First-principles data

| formula | space group | case | experimental value | theory | vacuum work function [eV] |
|---|---|---|---|---|---|
| Nb2WMoS8 | Cm | isolated sheet, 1 layer thick | - | optB88-vdW | 6.23 |
| LaOBiTe2 | P4/nmm | (110) surface, 6.4 Å film | - | DFT (PBEsol) | 3.52 |
| Ti | Fm-3m | (110) surface, 11.5 Å film | Ti (P63/mmc): work function = 4.33 eV (approximate) | DFT (PBEsol) | 3.39 |
| MoN | P63/mmc | (11-20) surface, 4.3 Å film | MoN (phase not stated): work function = 5.33 eV (capacitor top electrode material) | vdW-DF-cx | 3.96 |
| hexagonal nickel selenide | P63/mmc | (10-10) slab, 15.8 Å thick film | - | DFT (PBEsol) | 5.08 |
| SrIn2Al2 | Imm2 | (1 0 0) slab, 9.4 Å thick film | - | r²SCAN+rVV10 | 3.90 |
| cadmium oxide | - | thin film exposing the (10-10) face, ~12 Å thick, outermost Cd replaced by Ni | - | DFT-LDA | 5.61 |
| hexagonal close-packed zirconium | - | (10-10) slab, 13.8 Å thick film | Zr (P63/mmc): work function = 4.06 eV | RPBE | 3.68 |
| RuNiAl3 | I4mm | (100) surface, 9.2 Å film | - | DFT (PBE) | 4.19 |
| PtSn4 | Ccce | (001) surface, 9.6 Å film | PtSn4 (orthorhombic PtSn4, Ccce): work function = 4.7 eV (film, (010) face, photoemission secondary electron cut-off) | DFT-LDA | 4.60 |
| Y2Sc3AlN6 | C2/m | (0 1 0) slab, 4.9 Å thick film | - | DFT-LDA | 2.75 |
| Ir4Cd | R-3m | (10-11) surface, 9.5 Å film | - | DFT-LDA | 4.77 |
| Au3CuSn4 | C2/m | (1 0 0) slab, 5.4 Å thick film | - | PBE+D3 | 4.55 |
| molybdenum monoarsenide | I41md | (1 1 0) slab, 8.2 Å thick film | - | DFT (PBEsol) | 4.46 |
| PdNi3 | - | thin film exposing the (110) face, approx. thickness: 8 Å, orientation: {111} (parent cubic basis), substitution: In for outermost Pd | - | DFT (PBE) | 4.45 |
| Li2BaGa2 | I4/mmm | (100) surface, 9.9 Å film | - | WC | 2.23 |